DFT results

At the DFT-PBEsol level, the (010) surface of orthorhombic NiGe in Pnma (3.4 Å film) shows a γ_surf of 1.49 J/m^2.
At the PW91 level, a (110)-oriented film of rhodium aluminide (t ≈ 8 Å, outermost Al atoms replaced with Ti) shows a density of electronic states g(E) within roughly 0.2 eV on either side of the Fermi level of 0.815 states/eV per atom.
According to DFT-PBEsol, a neutral N antisite on the As site (NAs) (next to 4 In) in GaIn2NAs2 in P3m1, #156 (24-site supercell) (remark: doubtful) has a density of electronic states g(E) within roughly 0.4 eV on either side of the Fermi level of 0.109 states/eV per atom.
At the HSE06@PBE level, the Ge5STe4 (010) surface in Cm, #8 (film 6.1 angstroms in thickness) (remark: doubtful) shows a calculated E_g^dir of 0.852 eV.
At the rVV10 level, a neutral Te vacancy (VTe) (site 3 of 5) in Mo4Se3Te5 in Cm, #8 (24-site supercell) shows a mean outward displacement of first-shell atoms from the defect site of -0.091 angstrom and a greatest distance moved by any host atom of 0.103 angstrom.
At the DFT-PBEsol level, the ZnPdSc (100) surface in Cmcm, #63 (film 6.4 angstroms in thickness) shows a γ_surf of 1.61 J/m^2.
According to DFT-PBEsol, NiPtGe in Pmmn, #59 has a formation energy of -0.31 eV per atom.
According to HSE06@PBE, the Zn2CdSe3 (11-20) surface in P3m1, #156 (film 6.1 angstroms in thickness) has a calculated E_g of 2.77 eV.
According to DFT-PBEsol, O3-RhNaO2 in R-3m, #166 has a lattice parameter a of 3.122 angstrom and a lattice parameter c of 15.23 angstrom. When RhNaO2 (R-3m) is measured, a = 3.097, c = 15.527 Å (diffraction).
At the DFT-PBE level, an isolated sheet of PtSTe in P3m1, #156 (2 monolayers) (remark: doubtful) shows an E_vac − E_F of 3.97 eV.
According to optB88-vdW, the CsCl-type ZnTi (110) surface (film 8.8 angstroms in thickness) has a γ_surf of 1.92 J/m^2.
At the DFT-PBEsol level, the titanium monosilicide (010) surface in Cmmm, #65 (film 6.2 angstroms in thickness) shows an avg. NN distance r_NN of 2.617 angstrom, a distance between the top and bottom atomic planes of the slab of 4.114 angstrom and a minimum distance between any two atoms of 2.616 angstrom.